Computed values

alpha-MgH2 by DFT-r2SCAN -> calculated bandgap 4.4 eV
CeRhCd2In3 (P-4m2, No. 115) by DFT-PBE (remark: doubtful: it includes the strain energy of another functional's geometry) -> formation energy from the elements -0.3 eV atom⁻¹
Cu2GaAlO4 (P2/m, No. 10) by DFT-r2SCAN -> m_e* 0.56 m_0
FeMo2 (P-3m1), P-3m1 order with 67% unlike pairs by r²SCAN+rVV10 -> near-Fermi-level density of states (DOS, window half-width ≈ 0.4 eV) 0.709 states/eV per atom, spin polarisation near the Fermi level 17.63 %, highest spin moment of any atom 2.535 μB
HfZrSi4 (Amm2, No. 38) by MACE-MPA-0 (machine-learned potential) -> VRH shear modulus G 106.3 GPa, polycrystalline Young's modulus (Hill) 256.2 GPa
In2GaN3 (Cm, No. 8) by DFT-PBEsol -> cell volume per atom 14 Å³ per atom
ZrTiO4 (Cmmm, No. 65), (100) biaxial strain, ε = -1.6% by rigid-ion Morse (force field) -> cell volume per atom 11 Å³ per atom
Ba2YGaTe5 (Cmc21) by HSE06@PBE -> calculated bandgap 0.9 eV; vs measured: band gap = 1.08 eV (powder, diffuse reflectance)
LaTaO4 (P2/c) by DFT-PBE -> calculated smallest direct gap 4.197 eV
WNbV2O8 (Cmmm) by PET-OMat-S (machine-learned potential) (remark: doubtful: it relaxed to a cell whose proportions differ from the given one's by over 8%) -> cell volume per atom 12 Å³ per atom
Al2CO (P-6m2, No. 187) by DFT (LDA) -> cell volume per atom 10 Å³ per atom
Ga2SeS (R3m, No. 160) by DFT (LDA) -> cell volume per atom 22 Å³ per atom